Simulation summary

Q: What does hybrid DFT (HSE06) give for ordered In0.75Ga0.25N (#166) (P = 2.5 GPa)?
A: The cell volume per atom is 11.6 Å³/atom.

Task: estimate the DFT (LDA) result for In2 Nb3 Zn1 (#123) (P = 12 GPa).
Answer: calculated band gap E_g 0.00 eV

Q: What does hybrid DFT (HSE06) give for F7 Na3 Ru1 (#8) (cell parameters taken from Ag3RuF7)?
A: The magnetization M is 0.18 μB/atom.

Q: What does HISS give for cubic perovskite BaMoO3?
A: The calculated band gap E_g is 0.00 eV.

Q: What does DFT (LDA) give for Cd1 Ga1 Sc1 (#187)?
A: The cell volume per atom is 18.2 Å³/atom.

Task: estimate the BEEF-vdW result for Fe5 Si1 Sn2 (#65) (remark: not the ground state; doubtful: the average over energy may be far from the value at the Fermi level itself, and can even change the other way).
Answer: electronic density of states near the Fermi level (within about 0.4 eV) 0.977 states/eV per atom

Task: estimate the DFT (r2SCAN) result for ScPO4 (Cmcm).
Answer: D_calc 3.281 g/cm3, avg. NN distance r_NN 1.616 Å, unit-cell parameter a 5.295 Å, unit-cell parameter b 8.001 Å, unit-cell edge length c 6.687 Å and mean distance d_avg of the 6 nearest atoms from the Sc site 2.133 Å
Experiment gives ScPO4 (tetragonal, I41/amd) a density of 3.7 g/cm³.

Q: What does N12 give for Nb1 Ta6 W5 (#71) (-1% (001) biaxial strain)?
A: The calculated band gap E_g is 0.00 eV.

Q: What does hybrid DFT (HSE06) give for TaNb2MoC4 (Cm) (+3.6% shear strain between [100] and [010])?
A: The electronic density of states near the Fermi level (within about 0.2 eV) is 0.192 states/eV per atom, the E_strain is 12.11 meV/atom and the shear component of the stress tensor is 9.853 GPa.

Q: What does PET-OMat-S (machine-learned potential) give for SnSe (P-6m2)?
A: The cell volume per atom is 28.2 Å³/atom.
In experiments on SnSe (Fm-3m), the volume is 27.27 Å³/atom (diffraction).

Task: estimate the MACE-MPA-0 (machine-learned potential) result for Ag1 As2 Ca2 Hg1 (#187).
Answer: c44 18.53 GPa, ν_VRH 0.346, longitudinal wave speed c_L in a polycrystal 3.073 km/s, S-wave velocity of the polycrystalline material 1.490 km/s and Debye temperature derived from elastic moduli 172.9 K

Task: estimate the DFT (r2SCAN) result for Ni1 Pt1 W6 (#123).
Answer: electronic density of states near the Fermi level (within about 0.2 eV) 0.730 states/eV per atom

Task: estimate the MACE-MPA-0 (machine-learned potential) result for Co4 Mo1 Pt1 (#216).
Answer: G_Hill 103.2 GPa, isotropic Young's modulus in the Voigt–Reuss–Hill (VRH) scheme 267.5 GPa, c11 344.9 GPa, c12 156.5 GPa, c44 109.6 GPa and ν_VRH 0.297

Task: estimate the DFT (r2SCAN) result for Hf2 N4 V1 Zr1 (#47) (P = 9 GPa).
Answer: cell volume per atom 10.9 Å³/atom

Q: What does hybrid DFT (HSE06) give for Ti3Sn (Pm-3m) (-2.4% biaxial strain in the (110) plane) (remark: doubtful)?
A: The Fermi-surface average of v_F is 2.288 10⁵ m/s.

Q: What does DFT (PBEsol) give for Co1 In1 Re1 (#107)?
A: The c12 is 143.4 GPa, the c13 is 153.7 GPa, the c33 is 257.4 GPa, the c44 is 67.15 GPa, the largest on-site spin moment is 0.315 μ_B and the ν_VRH is 0.341.

Q: What does hybrid DFT (HSE06) give for Ag1 O2 Sc1 (#156)?
A: The ΔH_f is -2.32 eV/atom.

Task: estimate the DFT (PBEsol) result for Li1 N3 (#166).
Answer: cell volume per atom 10.9 Å³/atom

Task: estimate the DFT (PBEsol) result for Ga1 Nb6 Sn1 (#200).
Answer: calculated band gap E_g 0.00 eV

Q: What does rVV10 give for C24H12Cl6 (#2)?
A: The calculated E_g^dir is 1.454 eV.

Task: estimate the DFT (PBEsol) result for Co3 Zn2 (#123).
Answer: cell volume per atom 11.3 Å³/atom

Task: estimate the DFT (r2SCAN) result for Cs1 O4 P1 Rb2 (#121).
Answer: cell volume per atom 20.5 Å³/atom

Q: What does CHGNet 0.3.0 (machine-learned potential) give for NiGaPb2O6 (R3)?
A: The cell volume per atom is 12.3 Å³/atom.

Task: estimate the DFT (r2SCAN) result for Co1 Nb2 Ru4 W1 (#12).
Answer: electronic density of states near the Fermi level (within about 0.2 eV) 1.017 states/eV per atom

Task: estimate the DFT (r2SCAN) result for ordered Ta0.75Nb0.25N (#44) (-0.5% (010) biaxial strain).
Answer: cell volume per atom 10.7 Å³/atom

Q: What does DFT (r2SCAN) give for Al4 Cu1 Mo10 Ni1 (#121)?
A: The cell volume per atom is 14.8 Å³/atom.

Q: What does hybrid DFT (HSE06) give for Ag4 Au4 Cu1 (#121)?
A: The cell volume per atom is 18.3 Å³/atom.

Q: What does DFT (r2SCAN) give for orthorhombic-I HfO2 (#61)?
A: The cell volume per atom is 10.9 Å³/atom.
Experimentally, it has a volume of 11.04 Å³/atom (diffraction).

Task: estimate the DFT (r2SCAN) result for Ag1 Cs1 Pd1 Se2 (#44).
Answer: cell volume per atom 29.7 Å³/atom

Q: What does PBEsol+D3(BJ) give for Au1 C1 N1 (#183) (remark: doubtful: it relaxed to a cell whose proportions differ from the given one's by over 8%)?
A: The cell volume per atom is 15.2 Å³/atom.

Task: estimate the HSEsol result for Ag1 In1 Mg5 (#123).
Answer: electronic density of states near the Fermi level (within about 0.2 eV) 0.278 states/eV per atom

Task: estimate the DFT (r2SCAN) result for Ga2 Ni1 Sc2 (#38).
Answer: cell volume per atom 17.1 Å³/atom